Calculated properties

CaNi35Zn44 [P-1] by r2SCAN -> volume per atom 12.1 Å³/atom
Co5Al3 [I4/mmm] by r2SCAN -> volume per atom 11.4 Å³/atom
Rb2CaZrO4 [Pbcm] by r²SCAN+rVV10 -> volume per atom 15.9 Å³/atom
B2 DyMg by r2SCAN -> volume per atom 27.2 Å³/atom; vs experiment: volume 27.13 Å³/atom (diffraction)
Ca3Hg3Sb4 [I-43d] by r2SCAN -> volume per atom 27.6 Å³/atom
La2WO6 [I41/acd] by r2SCAN -> volume per atom 15.0 Å³/atom; vs experiment: La2WO6 (Pmn21): volume 15.04 Å³/atom (298 K, diffraction)
BaPtBi [P213] by r2SCAN -> volume per atom 32.4 Å³/atom
full-Heusler ScCo2Ge by r2SCAN -> volume per atom 13.2 Å³/atom
Al3SbTe3 [P21] by r²SCAN+rVV10 -> volume per atom 31.1 Å³/atom
CaTaSiO4N [C2/c] by r2SCAN -> volume per atom 12.4 Å³/atom
Ag2GeSe2S [Cmc21] by r²SCAN+rVV10 -> volume per atom 23.9 Å³/atom
2H-MoTe2 [P63/mmc] by optB86b-vdW -> volume per atom 25.3 Å³/atom; vs experiment: volume 24.96 Å³/atom (diffraction)
LuScCl6 [R-3] by r2SCAN -> volume per atom 25.7 Å³/atom
FeVSi2O6 [Pbca] by r²SCAN+U -> volume per atom 11.0 Å³/atom
InI [Cmcm] by optB86b-vdW -> volume per atom 36.5 Å³/atom; vs experiment: volume 37.20 Å³/atom (diffraction)
Ba16Cu7Hf2Te7O48 [P4/mmm] by r²SCAN+U -> volume per atom 13.7 Å³/atom
NaSc18S21 [P-62m] by r²SCAN+rVV10 -> volume per atom 19.4 Å³/atom
GeO2 [I41/amd] by HSE06 -> volume per atom 10.3 Å³/atom; vs experiment: GeO2 (P42/mnm): volume 9.20 Å³/atom (diffraction)
Mn2GeO6 [P42/mnm] by r2SCAN -> volume per atom 9.2 Å³/atom
Pb2Ac2O7 [Fd-3m] by r²SCAN+rVV10 -> volume per atom 15.9 Å³/atom
Ca8NbMo7O32 [P-4] by r²SCAN+U -> volume per atom 12.9 Å³/atom
Zr16Co2As17 [P-3m1] by r2SCAN -> volume per atom 20.1 Å³/atom
Pb2AcBr2F5 [P4/nmm] by r²SCAN+rVV10 -> volume per atom 18.5 Å³/atom
HgZn2S3 [Fdd2] by HSE06 -> volume per atom 21.7 Å³/atom
La3TaN4 [C2/m] by r2SCAN -> volume per atom 15.7 Å³/atom
CsLuO2 [P63/mmc] by r2SCAN -> volume per atom 17.6 Å³/atom
Ca2N [Pa-3] by r²SCAN+rVV10 -> volume per atom 18.9 Å³/atom; vs experiment: Ca2N (R-3m): volume 24.02 Å³/atom (298 K, diffraction)
CaGd2MgAlSi3O11N [F222] by r2SCAN -> volume per atom 11.0 Å³/atom
K3AlTe3 [P21/c] by r²SCAN+rVV10 -> volume per atom 38.4 Å³/atom
Li2TeF6 [P-31m] by r2SCAN -> volume per atom 11.4 Å³/atom
BiAs [Pnma] by r²SCAN+rVV10 -> volume per atom 28.4 Å³/atom
LiCdTeBr [Pmn21] by r2SCAN -> volume per atom 31.3 Å³/atom